Computed values

## intermetallic AlPt13Pd2 (#38), close pair
BEEF-vdW results
density of states within about 0.4 eV of the Fermi level: 1.239 states/eV per atom

## tantalum tungsten silicide (TaWSi4) (#12), neutral vacancy on the tantalum sublattice, 36-atom cell, from the pure elements
PBEsol results
formation energy: 4.33 eV

## intermetallic SrCa2Pd2 (#127), neutral vacancy on the calcium sublattice, 30-atom cell, from the pure elements
PBEsol results
formation energy: 2.37 eV

## intermetallic MgPd2Cu (#12), zinc-on-copper substitution, 1 in 8
PBEsol results
substitution energy: -0.84 eV

## Cd3 S4 Se2 Zn3 (100) (#5), 12.1 Å film
r2SCAN results
calculated smallest direct gap: 2.172 eV

## iron aluminum silicide (Fe2Al3Si) (#227)
OFR2 results
formation energy: -0.37 eV/atom

## Ag4Cd2Ge2SeSTe6 (Pm)
vdW-DF-cx results
remark: doubtful: it includes the strain energy of another functional's geometry
formation energy: -0.08 eV/atom

## RbHS (R3m), (11-20) surface, 15.5 Å film
PBEsol results
remark: doubtful: this method may have relaxed the cell to another structure than the given one
ionization potential: 4.60 eV

## intermetallic TaCo2Al5 (#139)
EAM (force field) results
remark: doubtful: it relaxed to a cell whose proportions differ from the given one's by over 8%
lowest optical phonon at the zone centre (negative if imaginary): 92.22 cm⁻¹

## tantalum ruthenium germanide (TaRuGe) (#187), neutral vacancy on the germanium sublattice, 36-atom cell
r2SCAN results
mean outward shift of the defect site's first shell of neighbours: -0.102 Å
largest shift of a host atom: 0.102 Å

## barium silicide (Ba2Si) (#62)
HSEsol results
calculated band gap: 0.28 eV

## S1 Sc2 Se1 (#160)
PBEsol results
bulk modulus: 101 GPa

## intermetallic WCo2Ni (100) (#119), 3.5 Å film
HSE12s results
work function: 4.36 eV

## α-SrSiO3, niobium-on-silicon substitution (site 2 of 2), 1 in 6
r2SCAN results
remark: doubtful: two programs disagree under PBEsol
largest spin moment on one atom: 0.435 μB

## copper tungsten oxide (CuWO4) (#14), (001) facet, 10.5 Å film
N12 results
remark: not the ground state; doubtful: it includes the strain energy of another functional's geometry
surface energy: 0.39 J/m2

## yttrium nickel arsenide (YNi4As2) (#136), (001) facet, 7.5 Å film
SOGGA results
remark: doubtful: it includes the strain energy of another functional's geometry
surface energy: 1.91 J/m2

## Pt4Pd5Zn (Pmmm), (110) surface, 4.5 Å film
r2SCAN results
work function: 5.32 eV

## Sb1 Sc1 Se1 (#129)
r2SCAN results
volume: 24.4 Å³/atom

## Ga3 In1 P2 Sb2 (#115), neutral indium-on-gallium antisite (next to 4 Sb), 32-atom cell
HSE06 results
calculated widest gap near the Fermi level: 0.764 eV
calculated gap between filled and empty levels: 0.764 eV

## calcium iridium oxide (CaIrO3) (#148)
PBEsol results
remark: doubtful
volume: 12.4 Å³/atom
experiment: CaIrO3 (Cmcm): volume 11.34 Å³/atom (298 K, diffraction)

## Cd1 Hg2 Se2 Te1 (100) (#36), 19.8 Å film
HISS results
remark: doubtful: it includes the strain energy of another functional's geometry
surface energy: 0.16 J/m2

## Ge3 Se1 Te2 (11-20) (#156), 8.2 Å film
LDA results
electron affinity: 4.34 eV

## S2 Se8 Sn5 (#12)
r²SCAN+D3(BJ) results
remark: doubtful
hole mass (harmonic mean over directions): 0.901 m_e

## Zr2MnZn (P4/mmm), neutral Zn vacancy, 32-atom cell
PBEsol results
density of states within about 0.4 eV of the Fermi level: 0.949 states/eV per atom